Simulation summary

r2SCAN meta-GGA gives monoclinic Cs10Zr5AsF27 [Cm] a V/N of 21 Å3/atom.
r2SCAN meta-GGA predicts that orthorhombic SrPdIn [Pnma] has a V/N of 25 Å3/atom.
r2SCAN+rVV10 predicts that tetragonal SrRh2Sb2 [I4/mmm] has a V/N of 22 Å3/atom.
r2SCAN+rVV10 gives KYI3 [P6322] a V/N of 44 Å3/atom.
r2SCAN+rVV10 gives orthorhombic RbMgPSe4 [I222] a V/N of 31 Å3/atom.
r2SCAN meta-GGA gives monoclinic V2WO8 [Cm] a V/N of 13 Å3/atom.
r2SCAN meta-GGA gives monoclinic Li3PO2S2 [P2_1/c] a V/N of 14 Å3/atom.
r2SCAN meta-GGA predicts that K2Na2Au [P4/nmm] (no spin) has a V/N of 49 Å3/atom.
r2SCAN+rVV10 gives monoclinic TlFeSe2 [C2/m] a V/N of 26 Å3/atom. Experimentally, it has a volume of 25.75 Å³/atom (diffraction).
r2SCAN+rVV10 gives tetragonal LiInSnTe4 [I-4] a V/N of 34 Å3/atom.
r2SCAN meta-GGA gives rhombohedral Na3Al2O4F [R-3m] a V/N of 10 Å3/atom.
r2SCAN meta-GGA gives cubic LiTl2GaF6 [Fm-3m] a V/N of 14 Å3/atom.
r2SCAN+rVV10 gives CaCdI4 [P2/m] a V/N of 38 Å3/atom.
HSE06+D3 gives tetragonal Ag2HgI4 [I-4] a V/N of 35 Å3/atom. Experimentally, it has a volume of 36.01 Å³/atom (diffraction).
r2SCAN meta-GGA gives tetragonal Sr(PF6)F [P42_12] a V/N of 13 Å3/atom.
r2SCAN+rVV10 predicts that orthorhombic GeBrCl [Pnma] has a V/N of 28 Å3/atom.
DFT (PBE) gives tetragonal Th2PtC2 [I4/mmm] a V/N of 18 Å3/atom.
r2SCAN meta-GGA predicts that tetragonal ordered BaHf0.5Zr0.5O3 [P4/mmm] has a V/N of 15 Å3/atom.
DFT (PBEsol) gives monoclinic ordered Na0.25Li0.75BF4 [P2/m] a V/N of 11 Å3/atom.
r2SCAN meta-GGA gives ScMg3 [Fm-3m] a V/N of 22 Å3/atom.
r2SCANh gives monoclinic Li2NiCoO4 [P2/m] a V/N of 8 Å3/atom.
r2SCAN meta-GGA predicts that rhombohedral CsSb(PO4)2 [R-3] has a V/N of 16 Å3/atom. In the lab, CsSb(PO4)2 (P-3) shows a volume of 15.50 Å³/atom (293 K, diffraction).
HSE06 hybrid DFT predicts that CuPt-type In0.5Ga0.5P has a V/N of 23 Å3/atom.
r2SCAN meta-GGA predicts that tetragonal SrPoF4 [I4/mcm] has a V/N of 17 Å3/atom.